## 2H-TaSe2 (space group P63/mmc)
rVV10 results
lattice parameter along the a axis: 3.496 Å
lattice constant c: 13.09 Å
experiment: a = 3.436 Å (powder XRD)

## FeCoSn4 (space group I422)
r2SCAN results
lattice parameter along the a axis: 6.568 Å
lattice constant c: 5.307 Å

## ordered Mg0.2Zn0.8Se (space group I-4)
HSE06 results
lattice parameter along the a axis: 9.092 Å
lattice constant c: 5.755 Å

## Rb2ReBr6 (space group Fm-3m)
r2SCAN results
remark: not the ground state
lattice parameter along the a axis: 10.59 Å
experiment: a = 10.49 Å (K2PtCl6 type, X-ray powder diffraction)